When a (10-10) surface slab of Cs2CaCdI6 (thickness ≈ 7 Å, Br substituted for the outermost I) is calculated with r²SCAN, the VBM depth below vacuum is 5.6 eV. When a (10-10)-oriented hexagonal LaPdGa surface (P-62m) (thickness t = 18.6 Å) is calculated with r²SCAN, the N(E) within ~0.2 eV of EF is 0.654 states/eV per atom. We ran r²SCAN+D3(BJ) on a 2D slab of monoclinic HfTaSe2Te2 (P2/m) (3-layer slab) and found that its N(E) within ~0.2 eV of EF is 0.437 states/eV per atom. When a (0001)-oriented hexagonal Cu3In surface (P63/mmc) (thickness t = 4.3 Å) is calculated with PBEsol+D3(BJ), the calculated band gap Eg is 0.0 eV. We ran HSE on rhombohedral Mg3ZnPt6Si2 (R3m) (remark: doubtful: it includes the strain energy of another functional's geometry) and found that its Mg2Pt3Si–Zn2Pt3Si mixing energy (R-3m endmembers as reference) is -6.405 meV/atom. When In substituting for Mg (next to 2 Ag, 9 Mg and 3 Rh) in Mg3RhAg (C2/c) (1 in 18) is calculated with rev-vdW-DF2 (remark: doubtful: it includes the strain energy of another functional's geometry), the energy of substitution is -0.2 eV. We ran GGA-PBEsol on tetragonal Co2B (I4/mcm) and found that its N(E) within ~0.4 eV of EF is 1.073 states/eV per atom, its spin polarization near EF is -47.35 % and its maximum local spin moment is 0.916 μB. In the lab, it shows an ordered moment of 0.76 μB (tetragonal I4/mcm, for Co, magnetization). When triclinic BaAsP2 (P-1) is calculated with PET-OMat-S (machine-learned potential), the V/N is 27 Å³ per atom.